We ran r²SCAN on ScIn$_2$AlN$_4$ (Amm2) and found that its unit cell dimension a is 3.396 Å, its unit-cell parameter b is 6.872 Å and its unit-cell edge length c is 9.515 Å.

We ran r²SCAN on a chlorine-for-oxygen substitution (site 4 of 4) in SrCaSn$_2$O$_6$ (Pmn2$_1$) (1/24 substitution) and found that its unit cell dimension a is 8.019 Å, its unit-cell parameter b is 5.845 Å, its unit-cell edge length c is 5.719 Å, its mean dopant-site bond length (CN = 2) is 2.432 Å and its relative change in volume per atom is 4.330 %.

We ran r²SCAN on a phosphorus-for-bismuth substitution (site 1 of 2) in Sc$_4$AsSbBi$_2$ (P2/m) (1/8 substitution) and found that its unit cell dimension a is 7.109 Å, its unit-cell parameter b is 4.097 Å, its unit-cell edge length c is 7.136 Å, its mean dopant-site bond length (CN = 6) is 2.808 Å and its relative change in volume per atom is -1.840 %.

When KHgC$_3$N$_3$S$_3$ (P2$_1$/m) is calculated with r²SCAN, the unit cell dimension a is 11.04 Å, the unit-cell parameter b is 4.073 Å and the unit-cell edge length c is 11.39 Å. In experiments on it, a = 11.273, b = 4.077, c = 10.976 Å (single crystal, 293 K, single-crystal X-ray diffraction, on the paper's own axes).

We ran r²SCAN on a manganese-for-ruthenium substitution in YRu$_2$Ga$_2$B (P4/mmm) (1/8 substitution) and found that its unit cell dimension a is 4.141 Å, its unit-cell edge length c is 5.396 Å, its mean dopant-site bond length (CN = 2) is 2.005 Å and its relative change in volume per atom is -1.095 %.

We ran r²SCAN on Ta$_3$V (Fm$\bar{3}$m) and found that its unit cell dimension a is 6.477 Å, its volumetric mass density is 14.51 g/cc, its ⟨d$_{NN}$⟩ is 2.805 Å and its min. internuclear distance is 2.805 Å.

We ran GGA-PBEsol on LaAlGe$_2$ (P$\bar{3}$m1) and found that its unit cell dimension a is 4.291 Å, its unit-cell edge length c is 11.23 Å, its volumetric mass density is 5.769 g/cc, its ⟨d$_{NN}$⟩ is 2.688 Å and its mean interatomic distance between germanium and its 3 nearest neighbouring atoms is 2.531 Å.

We ran r²SCAN on a silicon-for-iridium substitution in Nb$_3$Ir (Pm$\bar{3}$n) (Si doping level: 12.5%) and found that its unit cell dimension a is 5.140 Å, its mean dopant-site bond length (CN = 12) is 2.836 Å and its relative change in volume per atom is -0.434 %.

We ran GGA-PBEsol on a (001) film of PtN$_2$ (thickness: approx. 12 Å) and found that its unit cell dimension a is 4.800 Å, its unit-cell parameter b is 4.800 Å, its ⟨d$_{NN}$⟩ is 1.589 Å and its thickness between the outermost atoms is 10.46 Å.

We ran r²SCAN on a sulfur-for-phosphorus substitution in Y$_2$Pt$_6$P (C2/m) (S doping level: 16.7%) and found that its unit cell dimension a is 9.674 Å, its unit-cell parameter b is 5.581 Å, its unit-cell edge length c is 6.034 Å, its mean dopant-site bond length (CN = 6) is 2.458 Å and its relative change in volume per atom is 0.249 %.

When Si at the Bi position (Si_Bi) in BiCl6Li2Rb (R-3) (1-in-4 replacement) is calculated with HSE, the unit cell dimension a is 6.586 Å, the unit-cell edge length c is 23.68 Å, the mean dopant-site bond length (CN = 6) is 2.397 Å and the relative change in volume per atom is -2.786 %.

When a cobalt-for-rhodium substitution in La$_7$Rh$_3$ (P6$_3$mc) (1/12 substitution) is calculated with r²SCAN, the unit cell dimension a is 10.06 Å, the unit-cell edge length c is 6.649 Å, the mean dopant-site bond length (CN = 9) is 3.144 Å and the relative change in volume per atom is -0.671 %.